## Sn₂ZrSr₃O₉ (Cmmm)
r2SCAN+rVV10 results
computed minimum direct band gap: 3.732 eV

## GaIn₂Lu (P4/mmm)
DFT (PBEsol) results
N(E) within ~0.2 eV of EF: 0.400 states/eV per atom
average band velocity magnitude at EF: 7.437 10⁵ m/s
modulus of rigidity (Hill average): 31.61 GPa
E_Hill: 82.19 GPa
elastic stiffness coefficient c11: 110.7 GPa
elastic stiffness coefficient c12: 42.21 GPa

## Ti2WVO8 (Cmmm)
DFT (PBEsol) results
remark: not the ground state
lowest optical phonon frequency at Γ (imaginary shown as negative): 109.6 cm⁻¹

## MoO3, sheet
hybrid DFT (HSE06) results
EA: 6.40 eV

## MoWO₆ (Amm2)
rVV10 results
unit cell dimension a: 3.776 angstrom
unit cell dimension b: 3.795 angstrom
density: 6.071 g/cm³
average nearest-neighbor distance ⟨dNN⟩: 1.818 angstrom

## Gd3Co6Ge2 (Im-3m)
PBE+U results
formation energy: -0.32 eV/atom

## ZnHgTe₂ (R3m), +3% shear strain between [1-100] and [0001]
DFT (r2SCAN) results
E(ε) − E(0): 1.453 meV atom⁻¹
τ: 0.485 GPa

## FeCa₂SbO₆ (P2₁/m)
SevenNet-l3i5 (machine-learned potential) results
remark: not the ground state
atomic volume: 12.1 A^3/atom

## HfSi₃C₃Sn (Cm)
PET-OMat-S (machine-learned potential) results
modulus of rigidity (Hill average): 61.43 GPa
E_Hill: 151.9 GPa
VRH Poisson's ratio: 0.236
polycrystalline P-wave velocity: 5.496 km/s
S-wave velocity of the polycrystalline material: 3.230 km/s
θD from elastic constants: 434.9 K

## Fe₉Tm₅P₇ (Amm2)
DFT (PBE) results
formation energy: -0.72 eV/atom

## VNbLi₂F₆ (R3)
DFT-LDA results
remark: doubtful
computed minimum direct band gap: 0.524 eV

## L12 AuCu3 (Pm-3m), -0.8% biaxial strain in the (001) plane
DFT (r2SCAN) results
N(E) within ~0.2 eV of EF: 0.274 states/eV per atom
E(ε) − E(0): 0.855 meV atom⁻¹
average of the two in-plane principal stresses (tension taken as positive): -1.281 GPa

## SnGe₃O₈ (P2), -1% uniaxial strain along [001]
rigid-ion Morse (force field) results
E(ε) − E(0): 1.127 meV atom⁻¹
σ (uniaxial, tension positive): -3.660 GPa

## perovskite TaSrNO₂
HSE06@PBE results
computed minimum direct band gap: 2.246 eV
lab value: band gap 2.2 eV (perovskite)

## Sn₂NiCu₄Ag (Pm), +1.6% biaxial strain in the (010) plane, other dimensions held
DFT (r2SCAN) results
N(E) within ~0.2 eV of EF: 0.339 states/eV per atom
E(ε) − E(0): 5.083 meV atom⁻¹
average of the two in-plane principal stresses (tension taken as positive): 3.679 GPa

## Pb₂Pd (I4/mcm)
optB86b-vdW results
N(E) within ~0.2 eV of EF: 0.490 states/eV per atom

## AlSb (F-43m), at 1.5 GPa
revTPSS results
atomic volume: 28.7 A^3/atom
lab value: AlSb (F-43m) at ambient pressure: volume 28.86 Å³/atom (diffraction)

## Bi₃Al₂In (P3m1)
DFT (r2SCAN) results
modulus of rigidity (Hill average): 21.47 GPa
E_Hill: 54.85 GPa
elastic stiffness coefficient c11: 72.39 GPa
elastic stiffness coefficient c12: 26.53 GPa
elastic stiffness coefficient c13: 22.77 GPa
elastic stiffness coefficient c33: 80.92 GPa

## AlCu₂Ag (F4̄3m)
DFT (r2SCAN) results
atomic volume: 13.7 A^3/atom

## Hg₂SSe (R3̄m)
PET-MAD-S 1.6 (machine-learned potential) results
atomic volume: 22.5 A^3/atom

## NiPt₂Co (Pmmm), +3% biaxial strain in the (100) plane
DFT-LDA results
net magnetization: 0.77 Bohr magnetons per atom

## WTiGe (P6̄2m), at 6 GPa
DFT (PBEsol) results
N(E) within ~0.2 eV of EF: 0.871 states/eV per atom

## Mg7PbSe6Te2 (Amm2), +2.4% uniaxial strain along [001]
PBE+D3(BJ) results
atomic volume: 29.8 A^3/atom

## NbW2Ge3Si3 (I4mm), +2% biaxial strain in the (100) plane
PET-OMAD-S (machine-learned potential) results
E(ε) − E(0): 12.93 meV atom⁻¹
average of the two in-plane principal stresses (tension taken as positive): 6.912 GPa

## SiSSe (P3m1)
PBEsol0 results
computed minimum direct band gap: 2.972 eV

## Si₅CGe₄ (R3m), +2% uniaxial strain along [0001]
rVV10 results
N(E) within ~0.2 eV of EF: 0.068 states/eV per atom

## LaH₂F (P6/mmm), +1% uniaxial strain along [11-20]
MS2 results
E(ε) − E(0): 0.495 meV atom⁻¹
σ (uniaxial, tension positive): 1.032 GPa

## GaNaSe₂ (I4/mcm)
DFT (PBEsol) results
atomic volume: 22.4 A^3/atom

## Al₂Cu₂Pd₂Au₃ (P3m1)
SevenNet-0 (machine-learned potential) results
atomic volume: 15.3 A^3/atom

## MnSbO3 (P4mm)
DFT-LDA results
remark: doubtful: it includes the strain energy of another functional's geometry
formation energy: -1.57 eV/atom

## ZrV2N3 (P-3m1)
PET-OMAD-S (machine-learned potential) results
lowest optical phonon frequency at Γ (imaginary shown as negative): 137.2 cm⁻¹

## Al₂Ta₃Nb₃ (Pmm2), on the lattice of Nb3Mo3Al2
DFT (r2SCAN) results
average nearest-neighbor distance ⟨dNN⟩: 2.587 angstrom
mean distance between the tantalum site and the 14 closest atoms: 2.938 angstrom